Simulation summary

Q: What does MACE-MPA-0 (machine-learned potential) give for ScGa2AlS6 [R3]?
A: The bulk modulus is 67 GPa.

Q: What does WC give for AgNaSe [P4/nmm] (remark: doubtful: the gap is so narrow that the bands may be crossed or inverted)?
A: The computed smallest direct gap is 0.024 eV.

Q: What does GGA-PBEsol give for Ge$_3$SiO$_8$ [R$\bar{3}$] (+1.2% biaxial strain in the (0001) plane)?
A: The lattice constant a is 6.601 Å, the lattice constant c is 8.112 Å, the density is 6.085 g/cm³, the mean distance to the nearest neighbour is 1.865 Å, the shortest distance from Ge to its first shell of neighbours is 1.910 Å and the longest distance from Ge to its first shell of neighbours is 1.970 Å.

Task: estimate the GGA-PBEsol result for a sheet of SbNbTe$_4$ (+3% uniaxial strain in its plane, at right angles to a shortest lattice vector, other dimensions held).
Answer: density of states within about 0.2 eV of the Fermi level 0.674 states/eV per atom and uniaxial stress, positive in tension 1.115 N/m

Task: estimate the GGA-PBEsol result for InHg$_2$As [P6$_3$/mmc] (at 2 GPa).
Answer: volume 23.7 Å³/atom

Task: estimate the HSE06@PBE result for MgNaKF$_4$ [I4mm] (-3.6% biaxial strain in the (001) plane).
Answer: computed band gap 8.61 eV

Task: estimate the B3LYP result for Mn$_2$Ca$_3$O$_7$ [Cmcm] (-3.6% biaxial strain in the (001) plane).
Answer: computed band gap 2.08 eV
As measured, unstrained Mn2Ca3O7 (Cmc21) has a band gap of 1.29 eV (polycrystal, 295 K, diffuse reflectance).

Q: What does LDA give for CuInO [Cmme]?
A: The density of states within about 0.4 eV of the Fermi level is 0.173 states/eV per atom.

Q: What does GGA-PBE give for V$_2$Hf$_2$Si$_3$Ge [Pm] (+0.8% biaxial strain in the (001) plane)?
A: The density of states within about 0.2 eV of the Fermi level is 0.592 states/eV per atom, the energy relative to the unstrained cell is 1.508 meV/atom and the mean in-plane stress, positive in tension is 1.834 GPa.

Task: estimate the GGA-PBE result for ZrHfCo$_4$Si$_4$ [C2/m] (+1% biaxial strain in the (100) plane).
Answer: computed band gap 0.00 eV

Task: estimate the GGA-PBE result for CeSrO$_3$ [P3m1] (+2.4% biaxial strain in the (0001) plane).
Answer: static dielectric constant 37.8

Q: What does PET-MAD-S 1.6 (machine-learned potential) give for a sheet of SnNbS$_4$?
A: The formation energy is -0.79 eV/atom.

Q: What does GGA-PBEsol give for Ba3NP [Pm-3m] (on the lattice of Sr3NP)?
A: The lowest optical phonon at the zone centre (negative if imaginary) is -441.1 cm⁻¹.

Task: estimate the GGA-PBEsol result for FePtNi6 [Fm-3m].
Answer: lattice constant a 7.100 Å, density 11.19 g/cm³, mean distance to the nearest neighbour 2.510 Å, shortest distance from Ni to its first shell of neighbours 2.510 Å and longest distance from Ni to its first shell of neighbours 2.510 Å

Q: What does GGA-PBEsol give for B$_6$O [R$\bar{3}$m] (-1.5% uniaxial strain along [0001])?
A: The electron effective mass is 0.34 m_e.

Task: estimate the SevenNet-l3i5 (machine-learned potential) result for CdHgSeTe [Amm2] (remark: doubtful: it relaxed to a cell whose proportions differ from the given one's by over 8%).
Answer: formation energy -0.23 eV/atom